According to r2SCAN, RbAgPo [P4/nmm] has a lowest optical phonon at the zone centre (negative if imaginary) of 13.50 cm⁻¹.
According to SCAN, Mo2IrNi [I4/mmm] (remark: doubtful: it includes the strain energy of another functional's geometry) has a formation energy of -0.16 eV per atom.
At the HSE06 level, Sr2Au [Pnnm] shows a density of states within about 0.2 eV of the Fermi level of 0.550 states/eV per atom.
At the r2SCAN level, Sc3IrRuTl [I4/mmm] shows a calculated band gap of 0.00 eV.
According to HSE06, Ni5Al3 [Cmmm] ((100) biaxial strain, ε = -1%) has a density of states within about 0.2 eV of the Fermi level of 0.293 states/eV per atom, an energy relative to the unstrained cell of 1.341 meV/atom and a mean in-plane stress, positive in tension of -2.120 GPa.
According to optPBE-vdW, LaYPd2 [Pm] has a volume of 24.3 Å³ per atom.
At the N12 level, ZnInGaTe2Se2 [C2] shows a bulk modulus of 32 GPa.
At the PET-OMat-S (machine-learned potential) level, Ti2TaLi [P4/mmm] shows a volume of 18.0 Å³ per atom.
At the r2SCAN level, InScAl2Sb4 [I-4] (using the InGaAl2Sb4 cell parameters) shows a mean distance to the nearest neighbour of 2.670 Å and a mean distance from the Sc site to its 4 nearest neighbours of 2.793 Å.
At the PET-OMAD-S (machine-learned potential) level, Al4As3Sb [Pmm2] (+1% biaxial strain in the (001) plane) shows an energy relative to the unstrained cell of 1.368 meV/atom and a mean in-plane stress, positive in tension of 0.898 GPa.
At the r2SCAN level, Li3ClI2 [Imm2] (-0.75% biaxial strain in the (001) plane) shows a lattice constant a of 4.308 Å, a lattice constant b of 12.97 Å, a lattice constant c of 6.057 Å, a density of 3.043 g/cm³, a mean distance to the nearest neighbour of 2.512 Å and a shortest distance from Li to its first shell of neighbours of 2.373 Å.
At the HSE06 level, Co3PtSi4 [R3] (using the Co3NiSi4 cell parameters) shows a density of states within about 0.2 eV of the Fermi level of 0.296 states/eV per atom.
As measured, CsCdCl3 (Pm-3m) has a = 5.2 Å (diffraction). As measured, CsCdCl3 (P63/mmc) has a density of 3.96 g/cm³ (single crystal, measured density). According to r2SCAN, cubic CsCdCl3 [Pm-3m] has a lattice constant a of 5.260 Å, a density of 4.013 g/cm³ and a mean distance to the nearest neighbour of 2.848 Å.
Measurements on Sc2O3 (Ia-3) find a volume of 11.89 Å³/atom (296 K, diffraction). According to r²SCAN-L, Sc2O3 [R-3] has a volume of 12.3 Å³ per atom.
According to HSE06, MgHg2S3 [Cc] (uniaxially strained by +1.2% along [010]) has a volume of 24.9 Å³ per atom.
At the PBEsol level, Lu2HfZrN2O4 [C2] shows a transverse speed of sound in a polycrystal of 3.030 km/s and an elastic Debye temperature of 431.0 K.